WC predicts that A15 Cr3Pt (ε_biax = +2.25% in the (111) plane) has a DOS within ~0.2 eV of EF of 1.489 states/eV per atom.
mTASK gives TiMnSe8 (P422) a DOS within ~0.2 eV of EF of 0.158 states/eV per atom.
WC gives CoPt2Ni (No. 123) a DOS within ~0.2 eV of EF of 1.186 states/eV per atom, an average band velocity magnitude at EF of 3.353 10⁵ m/s, a spin polarisation in the vicinity of the Fermi level of -47.35 %, a maximum site-projected spin moment of 1.885 Bohr magnetons and an orbital contribution to the magnetic moment of the most magnetic element of 0.083 Bohr magnetons.
PBEsol predicts that TiNbN2 (P4/mmm) has a DOS within ~0.2 eV of EF of 0.455 states/eV per atom and an average band velocity magnitude at EF of 8.023 10⁵ m/s.
PBEsol gives Hf4VRuN4 (No. 8) a DOS within ~0.2 eV of EF of 0.459 states/eV per atom.
r²SCAN predicts that RhCuAl3 (No. 107) has a DOS within ~0.2 eV of EF of 0.380 states/eV per atom.
r2SCAN+SOC predicts that TiNbBi (No. 129) has a DOS within ~0.2 eV of EF of 0.491 states/eV per atom.
TASK gives Mn2CoSi3 (No. 65) (remark: not the ground state) a DOS within ~0.2 eV of EF of 0.499 states/eV per atom, a spin polarisation in the vicinity of the Fermi level of -18.73 % and a maximum site-projected spin moment of 2.513 Bohr magnetons.
r2SCAN-L predicts that Cr2PtB2 (No. 71) (in the Cr2NiB2 lattice) has a DOS within ~0.2 eV of EF of 0.635 states/eV per atom.
PBEsol gives WCoSi (F-43m) a DOS within ~0.2 eV of EF of 1.379 states/eV per atom and an average band velocity magnitude at EF of 2.272 10⁵ m/s.
PBEsol predicts that Mn2FeNi2CoAl2 (No. 115) has a DOS within ~0.2 eV of EF of 0.561 states/eV per atom, a spin polarisation in the vicinity of the Fermi level of 48.88 %, a Voigt–Reuss–Hill shear modulus of 97.50 GPa, a modulus of elasticity (Hill average) of 250.9 GPa, a second-order elastic constant C11 of 364.4 GPa and a second-order elastic constant C12 of 62.39 GPa.
r2SCAN+rVV10 predicts that ZrVS3Se (Pm) (+0.75% uniaxial strain along [010]) has a DOS within ~0.2 eV of EF of 0.324 states/eV per atom, a spin polarisation in the vicinity of the Fermi level of 80.19 % and a maximum site-projected spin moment of 1.319 Bohr magnetons.
r²SCAN gives ordered Hf0.2Ti0.8C (No. 166) (ε = +3% along [11-20], all other strain components zero) a DOS within ~0.2 eV of EF of 0.135 states/eV per atom, an energy difference ΔE with respect to the unstrained lattice of 14.36 meV/atom and a stress along the uniaxial loading direction (positive for tension) of 14.06 GPa.
TM predicts that Cu2HfP2 (No. 164) has a DOS within ~0.2 eV of EF of 0.123 states/eV per atom.
PBEsol gives Au2GaPb2 (Cmc21) (-2.25% uniaxial strain along [100]) a DOS within ~0.2 eV of EF of 0.314 states/eV per atom, an energy difference ΔE with respect to the unstrained lattice of 1.864 meV/atom and a stress along the uniaxial loading direction (positive for tension) of -1.068 GPa.
HSE06 gives L10 NiPt a DOS within ~0.2 eV of EF of 0.363 states/eV per atom, a spin polarisation in the vicinity of the Fermi level of -39.48 % and a maximum site-projected spin moment of 1.290 Bohr magnetons. As measured, Ni0.5Pt0.5 (alloy, Fm-3m) has an ordered moment of 0.28 μB (for Ni, magnetic diffuse neutron scattering).
r²SCAN gives Ba2PdCu3Ga4 (No. 115) a DOS within ~0.2 eV of EF of 0.454 states/eV per atom.
vdW-DF-C09 gives Ta2TiSiC4 (No. 156) (ε_biax = -1% in the (10-10) plane) a DOS within ~0.2 eV of EF of 0.446 states/eV per atom.
PBEsol gives Fe2Sn (No. 194) a DOS within ~0.2 eV of EF of 0.978 states/eV per atom, a spin polarisation in the vicinity of the Fermi level of -54.48 % and a maximum site-projected spin moment of 2.530 Bohr magnetons.
PBEsol gives MoZn7 (No. 225) a DOS within ~0.2 eV of EF of 0.286 states/eV per atom.
AM05 predicts that Sn2Pb3Si3 (No. 38) (ε_biax = -0.75% in the (001) plane) (remark: doubtful: the k-mesh, or the interpolation on it, may be too coarse) has a DOS within ~0.2 eV of EF of 0.132 states/eV per atom.
HSE06 gives Tl8Al (No. 139) (in the In8Al lattice) a DOS within ~0.2 eV of EF of 0.392 states/eV per atom.
PBEsol gives Ba2Cd2Sb2O (No. 139) a DOS within ~0.2 eV of EF of 0.252 states/eV per atom.
LDA predicts that AuCu2GeTe4 (No. 121) (+3% (001) biaxial strain, out-of-plane dimension fixed) has a DOS within ~0.2 eV of EF of 0.533 states/eV per atom.